Au₂AgZn [P4/mmm], pressurized to 3 GPa by HISS (remark: without LO-TO splitting) => maximum zone-center phonon frequency (no LO-TO splitting) 178 cm-1
TaS [P6₃/mmc] by SevenNet-0 (machine-learned potential) (remark: without LO-TO splitting) => maximum zone-center phonon frequency (no LO-TO splitting) 333 cm-1
Mg2ScSn [P4/mmm], +2.4% biaxial strain in the (001) plane by HSE06 (remark: without LO-TO splitting) => maximum zone-center phonon frequency (no LO-TO splitting) 267 cm-1
CdZn4SeTe4 [R3m], -1.2% biaxial strain in the (10-10) plane by PBEsol (remark: without LO-TO splitting) => maximum zone-center phonon frequency (no LO-TO splitting) 224 cm-1
antifluorite Li₂Te by HSE06 (remark: without LO-TO splitting) => maximum zone-center phonon frequency (no LO-TO splitting) 302 cm-1
PbSnSe₂ [P4/mmm], (001) biaxial strain, ε = +0.8% by PBEsol (remark: without LO-TO splitting) => maximum zone-center phonon frequency (no LO-TO splitting) 103 cm-1
CsLaIn2I6 [R3] by PET-OMAD-S+D3(BJ) (machine-learned potential) (remark: without LO-TO splitting) => maximum zone-center phonon frequency (no LO-TO splitting) 125 cm-1
Ti₂NiAl₃ [R3̄m] by r2SCAN (remark: doubtful: a missing or small moment may come from starting with too little spin, or none; without LO-TO splitting) => maximum zone-center phonon frequency (no LO-TO splitting) 546 cm-1
RuAl₅ [I4/mcm] by SevenNet-l3i5 (machine-learned potential) (remark: without LO-TO splitting) => maximum zone-center phonon frequency (no LO-TO splitting) 398 cm-1
PbLaNaSeTe2 [Cmcm] by PBEsol (remark: without LO-TO splitting) => maximum zone-center phonon frequency (no LO-TO splitting) 244 cm-1
LaPO₄ [I4₁/a], keeping the LaAsO₄ lattice by r2SCAN (remark: without LO-TO splitting) => maximum zone-center phonon frequency (no LO-TO splitting) 950 cm-1 [lab value: unstrained LaPO4 (P21/c): highest zone-centre phonon 1092 cm⁻¹ (powder, 295 K, infrared absorption)]
HRhSe2 [Pmn21], on the lattice of HRhS2 by r2SCAN+D3(BJ) (remark: without LO-TO splitting) => maximum zone-center phonon frequency (no LO-TO splitting) 2298 cm-1
CsNaMgSe₂ [I4̄m2] by PET-OMAD-S (machine-learned potential) (remark: without LO-TO splitting) => maximum zone-center phonon frequency (no LO-TO splitting) 271 cm-1
Sc₂InYN₄ [Cmmm] by LDA (remark: without LO-TO splitting) => maximum zone-center phonon frequency (no LO-TO splitting) 639 cm-1
NiAs-type NbS [P6₃/mmc], uniaxial strain ε = +1% along [11̄00] by MACE-MPA-0 (machine-learned potential) (remark: without LO-TO splitting) => maximum zone-center phonon frequency (no LO-TO splitting) 381 cm-1
ZrAuAl [P6₃/mmc] by PET-OMAD-S (machine-learned potential) (remark: without LO-TO splitting) => maximum zone-center phonon frequency (no LO-TO splitting) 323 cm-1
In₅Sb₃Se₃ [Pmm2] by PBEsol (remark: without LO-TO splitting) => maximum zone-center phonon frequency (no LO-TO splitting) 228 cm-1
MgZrIrNi [F-43m] by HISS (remark: without LO-TO splitting) => maximum zone-center phonon frequency (no LO-TO splitting) 307 cm-1
Nb₂VRh [P4/mmm], (001) biaxial strain, ε = +4.5% by PET-OMAD-S (machine-learned potential) (remark: without LO-TO splitting) => maximum zone-center phonon frequency (no LO-TO splitting) 257 cm-1
MgAgInGa [Cm] by MACE-MPA-0 (machine-learned potential) (remark: without LO-TO splitting) => maximum zone-center phonon frequency (no LO-TO splitting) 188 cm-1
Sb₂Se₂Te [R3̄m], pressurized to 3 GPa by r2SCAN+D3(BJ) (remark: without LO-TO splitting) => maximum zone-center phonon frequency (no LO-TO splitting) 206 cm-1
Sn3S3Se2Te [R3] by rVV10 (remark: without LO-TO splitting) => maximum zone-center phonon frequency (no LO-TO splitting) 274 cm-1
Mo6RuAg [Pm-3] by PET-OMat-S (machine-learned potential) (remark: without LO-TO splitting) => maximum zone-center phonon frequency (no LO-TO splitting) 248 cm-1
CaGe₂Br₆ [R3̄m] by r2SCAN+rVV10 (remark: without LO-TO splitting) => maximum zone-center phonon frequency (no LO-TO splitting) 266 cm-1